Computed values

Compound; Symmetry; Method; Result; observed
potassium cyanide (KCN); R3m, rhombohedral; r2SCAN; theoretical band gap 6.0 eV; -
ilmenite-type LiAsO3; R-3; r2SCAN; volume 9 Å³ per atom; volume = 9.48 Å³/atom (diffraction)
ClHfI; Pnma, orthorhombic; HSEsol; "theoretical least direct gap 1.28 eV; density 6.91 g/cm³; energy above competing phases 85 meV/atom"; -
B8Ta3; Fmmm, orthorhombic; r2SCAN; volume 10 Å³ per atom; -